We ran HSE06 on orthorhombic Sr2AgMg (space group Amm2, No. 38) and found that its average volume per atom is 36.3 A^3/atom.

When Zn2Si (space group R-3m) is calculated with PBEsol (remark: without LO-TO splitting), the highest optical phonon frequency at Γ is 387 cm⁻¹.

We ran rigid-ion Morse (force field) on MgZnO2 (space group Cmmm) (-0.75% biaxial strain in the (001) plane) and found that its average volume per atom is 12.3 A^3/atom.

We ran HSE06 on tetragonal Sc3NiCu2 (space group P4/mmm, No. 123) (on the lattice of Sc3NiZn2) and found that its mean density of states in a window of roughly ±0.2 eV centred on EF is 0.631 states/eV per atom.

When tetragonal Pb2MgS2Se (space group I4/mmm, No. 139) is calculated with r²SCAN, the density ρ is 6.470 g cm⁻³, the mean nearest-neighbour distance is 2.711 Å, the unit cell dimension a is 4.135 Å, the c-axis length is 17.46 Å and the Mg-site bond length averaged over the 6 nearest neighbours is 2.801 Å.

We ran r²SCAN on α-dimagnesium tricarbide and found that its E_form is -0.01 eV atom⁻¹. When it is measured, the formation enthalpy is 79.5 kJ/mol (quoted from the NIST-JANAF tables).

When tetragonal B3As2Sb (space group I-4m2, No. 119) (+2.25% shear strain between [001] and [110]) is calculated with HSE03, the theoretical Eg is 1.26 eV.

When rhombohedral Ba2SrRuSe6 (space group R-3, No. 148) is calculated with r²SCAN (remark: doubtful; without LO-TO splitting), the highest optical phonon frequency at Γ is 217 cm⁻¹.

We ran r2SCAN+D3(BJ)+SOC on monoclinic KZnHgAlS4 (space group C2, No. 5) and found that its E_form is -1.03 eV atom⁻¹.

When tetragonal ScNb2Mg (space group P4/mmm, No. 123) is calculated with PET-OMat-S (machine-learned potential) (remark: without LO-TO splitting), the highest optical phonon frequency at Γ is 316 cm⁻¹.

We ran PET-OMAD-S (machine-learned potential) on orthorhombic FeB2 (iron diboride) (space group Pnma, No. 62) (at 10 GPa) and found that its κl,avg (300 K) is 54.48 W m-1 K-1 and its κl,avg (300 K, no isotope scattering) is 56.53 W m-1 K-1.

We ran rigid-ion Morse (force field) on MgAl2O4 (space group Cmcm) (+0.5% uniaxial strain along [001]) and found that its average volume per atom is 8.5 A^3/atom. Measurements on unstrained MgAl2O4 (Fd-3m) find a volume of 9.87 Å³/atom (diffraction).

We ran r²SCAN on Y6LuScO2 (space group Fm-3m) and found that its unit cell dimension a is 9.797 Å, its density ρ is 5.548 g cm⁻³ and its mean nearest-neighbour distance is 2.652 Å.

We ran WC on Ga2AlN2As (space group P3m1) (at 6 GPa) and found that its theoretical Eg is 0.00 eV.

We ran PET-OMAD-S (machine-learned potential) on cubic CuZnIn (space group F-43m, No. 216) and found that its average volume per atom is 17.7 A^3/atom.

When wolframite-type ScNbO4 (space group P2/c) is calculated with PBEsol, the total (electronic + ionic) dielectric constant is 26.6.